SrBi6V4O20 (space group P-1) | r2SCAN | ΔH_f -2.11 eV atom⁻¹
Bi4GeTe6S (space group P-3m1) | r2SCAN+rVV10 | ΔH_f -0.26 eV atom⁻¹
CsSrF3 (space group Pm-3m) | r2SCAN | ΔH_f -3.67 eV atom⁻¹
Gd3Y5O12 (space group P1) | r2SCAN | ΔH_f -3.81 eV atom⁻¹
PdSbSe (space group P213) | r2SCAN | ΔH_f -0.44 eV atom⁻¹
BaLaCrO4 (space group I4mm) | r2SCAN+U | ΔH_f -3.11 eV atom⁻¹
yavapaiite (KFe(SO4)2) | r2SCAN+U | ΔH_f -1.79 eV atom⁻¹; vs experiment: formation enthalpy = -2042 kJ/mol (powder, 298 K, high-temperature oxide melt drop solution calorimetry)
PdRhF6 (space group R-3) | r2SCAN | ΔH_f -1.63 eV atom⁻¹